Within r²SCAN, ZrCuSiAs-type LaZnAsO (P4/nmm) (temperature: 300) is found to have a lattice thermal conductivity along the most conductive direction at room temperature (BTE, r2SCAN) of 7.40 W/(m·K), a smallest principal value of the lattice thermal conductivity tensor at room temperature calculated with the r²SCAN functional of 3.06 W/(m·K), a κ_L,max/κ_L,min (r2SCAN, 300 K) of 2.4, a mean κ_lat at room temperature with no phonon–isotope scattering (r2SCAN phonon BTE) of 6.00 W/(m·K), a mean fractional phonon linewidth ⟨Γ/ω⟩ at room temperature from r²SCAN of 2.0 % and a relative coherence contribution to the lattice thermal conductivity at room temperature (BTE, r2SCAN) of 2 %.
LaCu2Ge2 (I4/mmm) was studied in phonons alone in PBEsol, at 300 K, where its electron mean free path λ (300 K) equals 11.7 nm.
rhombohedral AgGe2SbTe4 (R3m) was studied in r²SCAN+rVV10, where its V/N equals 27 Å³ per atom.
monoclinic HgSn2Br6 (C2/m) was studied in r²SCAN+rVV10, where its frequency of the lowest-lying optic mode at the zone centre equals 24 cm^-1, its wavenumber of the highest vibrational mode at the Brillouin zone center with TO–LO splitting equals 179 cm^-1 and its mean polar phonon frequency equals 40 cm^-1.
tetragonal Na2AlBS4 (I-4) was studied in r²SCAN+rVV10, where its low-frequency dielectric constant equals 9.
Within r²SCAN, monoclinic Ho6BiSbO6 (Cm) is found to have a bulk elastic modulus of 111 GPa.
Within rev-vdW-DF2, monoclinic Li2MgF4 (C2/m) is found to have a D_calc of 2.40 g/cm^3.
Within r²SCAN, triclinic CuHgSi3As5 (P1) (gap: HSE06, wavelength: 589, thickness: 500) is found to have a calculated Kane energy parameter of the lowest vertical band-to-band transition of 4.14 eV.
Within r²SCAN, tetragonal Nb4Mo11 (I4/m) is found to have a net magnetization of 0.0 μB/atom.
Ca2PbO4 (Pbam) was studied in r²SCAN, where its formation energy equals -2.4 eV atom⁻¹.
monoclinic Sr2SnB6S12 (Cc) was studied in r²SCAN, where its calculated bandgap energy equals 2.5 eV.
orthorhombic ThRu2SiC (Cmcm) (wavelength: 450, thickness: 10) was studied in PBEsol, where its CIE 1976 a,b chroma equals 1, its planar-surface α_s equals 45 %, its visible light transmittance of a film 10 nm thick equals 20 %, its width of the photon-energy interval showing hyperbolic behaviour equals 0.00 eV and its ΔR between polarizations at 450 nm equals 12 points.
Within r²SCAN+rVV10, orthorhombic Cs2Te3 (Cmc2_1) (remark: without LO-TO splitting) is found to have a top zone-centre optical mode of 165 cm^-1.
Within PBEsol, trigonal TaHS (P-3m1) is found to have a formation energy of -0.7 eV atom⁻¹.
Within G0W0 with spin-orbit coupling, tetragonal KTl3F4 (P4mm) is found to have a calculated bandgap energy of 4.6 eV.
Within PBEsol, rhombohedral ThZrP2 (R-3m) is found to have a logarithmically averaged phonon energy ħω_log of 16.9 meV, a λ × mean-squared phonon energy of 177 meV² and a μ₀H_c(0 K) of 0 mT.
In the lab, NaClO4 (Cmcm) shows a static permittivity of 5.4 (298 K, at 60 MHz). Within r²SCAN, orthorhombic NaClO4 (Cmcm) is found to have a low-frequency dielectric constant of 5.
Within G₀W₀@HSE06, rhombohedral Y2CO (R-3m) (start: HSE06) is found to have a minimum direct G0W0 band gap (HSE06 starting point) of 0.76 eV and a minimum direct gap minus fundamental gap (G0W0 on HSE06) of 0.23 eV.
PbBi2Po2Te2 (R-3m) was studied in r²SCAN+rVV10, where its low-frequency dielectric constant equals 115.
rhombohedral Tl2CaO2 (R-3m) was studied in a calculation of effective masses (r²SCAN on HSE06's structure, without spin-orbit coupling), where its m_h* along the lightest direction equals 0.71 m0, its m_h* along the heaviest direction equals 1.13 m0, its VB1–VB2 splitting at the VBM equals 1.01 eV, its minimum energy separation to the next conduction band for states near the CBM equals 0.33 eV, its smallest energy separation to the next band among states near the valence band maximum equals 0.57 eV and its direction-averaged effective mass of electrons or holes, whichever is heavier (r2SCAN) equals 0.94 m0.
Within PBEsol, from the optical spectrum, cubic Y2PdPt (Fm-3m) (wavelength: 633, thickness: 10) is found to have a free-carrier plasma frequency ω_p of 5.98 eV.
ZnCl2 (P3121) was studied in HSE06, where its calculated bandgap energy equals 5.5 eV.
tetragonal PtCd3 (P4/mmm) was studied in r²SCAN, from the optical spectrum, where its free-carrier plasma frequency ω_p equals 8.09 eV.
Within r²SCAN, NaMg(CO3)F (P-6) is found to have a net magnetization of 0.0 μB/atom.
When Cr2GaN (P63/mmc) is measured, the ordered moment is 1.56 μB (for Cr, 6 K, neutron powder diffraction). Within r²SCAN+rVV10, hexagonal Cr2GaN (P6_3/mmc) is found to have a highest magnetic moment on any atom of 2.17 μ_B, a μ_0M of 0.00 T, a Fermi-level spin polarization magnitude of 0.0 % and a FM stabilisation energy against the most favourable competing order of -159 meV per magnetic atom.
Li4FeO5 (I4/m) was studied in r²SCAN, where its highest magnetic moment on any atom equals 2.46 μ_B, its μ_0M equals 0.63 T, its Fermi-level spin polarization magnitude equals 81 % and its FM stabilisation energy against the most favourable competing order equals 35 meV per magnetic atom.
cubic Rh3H8 (Pm-3m) was studied in r²SCAN, where its V/N equals 7 Å³ per atom.
Within r²SCAN, from the Fermi surface, rhombohedral Ca3Ga4As (R-3m) is found to have an average Drude plasma frequency of 2.17 eV.
orthorhombic aluminum oxide chloride (Pmmn) was studied in r²SCAN, where its high-frequency dielectric constant ε_∞ equals 2.91.
Within r²SCAN, tetragonal Rb4OF2 (I4/mmm) is found to have a formation energy of -2.0 eV atom⁻¹.
monoclinic Li3NH(NH2) (Pm) was studied in HSE06, where its calculated min. direct gap equals 3.50 eV.
Within r²SCAN, tetragonal NaZnP (P4/nmm) is found to have a formation energy of -0.5 eV atom⁻¹.